r2SCAN+D3(BJ) predicts that C7H5Br2NO2 (space group P-1) (+2% uniaxial strain along [010], other dimensions held) has a mean nearest-neighbour (NN) spacing of 1.238 angstrom, a shortest Br–neighbor distance in the first coordination shell of 1.893 angstrom and a distance from Br to its farthest first-shell neighbor of 1.898 angstrom. MACE-MPA-0+D3(BJ) (machine-learned potential) predicts that C4H8I4Sn (space group P-42_1c) (+0.5% biaxial strain parallel to (110)) (remark: doubtful: it relaxed to a cell whose proportions differ from the given one's by over 8%) has a V/N of 18.5 A^3/atom. Experiment gives unstrained C4H8I4Sn (P-421c) a volume of 19.25 Å³/atom (298 K, diffraction). HLE16 predicts that SrHgGeSe4 (space group Ama2) has an effective mass of electrons of 0.67 m0. DFT-HSE06 predicts that MgScCuZn (space group F-43m) has a computed energy gap of 0.00 eV. MS2 gives BaLaRu2O6 (space group P4/mmm) (lattice fixed to that of BaLaFe2O6) a computed energy gap of 0.00 eV. DFT-PBEsol predicts that Ba4Hf3TiO11 (space group P4mm) has a V/N of 14.7 A^3/atom. r2SCAN+rVV10 predicts that TiOCl (space group Pmmn) (-2.25% axial strain in the [010] direction) (remark: doubtful: the average over energy may be far from the value at the Fermi level itself, and can even change the other way) has a DOS within ~0.2 eV of E_F of 0.508 states/eV per atom. DFT-r2SCAN predicts that Mg3NbIr4 (space group Cmmm) has a DOS within ~0.4 eV of E_F of 0.270 states/eV per atom and a ΔE vs. P4/mmm order of 13.37 meV atom⁻¹. DD-r2SCANH gives C6H10Cl4N4Sn (space group P-1) (at p = 2 GPa) a computed direct gap E_g,dir of 3.521 eV. AM05 gives MnCu2TeO6 (space group R3) a magnetization M of 0.29 Bohr magnetons per atom. DFT-HSE06 predicts that Pt5ZnAl2 (space group Cmmm) has a computed energy gap of 0.00 eV. MACE-MPA-0 (machine-learned potential) predicts that Mg5S2SeTe2 (space group C2/m) has a lowest Γ-point phonon frequency excluding acoustic modes (imaginary reported as negative) of -98.10 cm⁻¹. DFT-HSE06 gives Al5BNP3As2 (space group Pm) (+1% biaxial strain parallel to (100)) a unit-cell parameter a of 6.403 angstrom, a unit-cell parameter b of 3.699 angstrom, a lattice parameter c of 9.042 angstrom, a volumetric mass density of 3.121 g/cm3, a mean nearest-neighbour (NN) spacing of 2.129 angstrom and a shortest N–neighbor distance in the first coordination shell of 1.563 angstrom. MACE-MPA-0 (machine-learned potential) predicts that UPd2Ga2 (space group I4/mmm) has a V/N of 18.6 A^3/atom. DFT (LDA) predicts that Hf4Ru3Zn (space group P4/mmm) (at 2 GPa) has a DOS within ~0.2 eV of E_F of 0.283 states/eV per atom. DFT-HSE06 predicts that ScInGa2Se6 (space group Imm2) has a computed direct gap E_g,dir of 0.239 eV.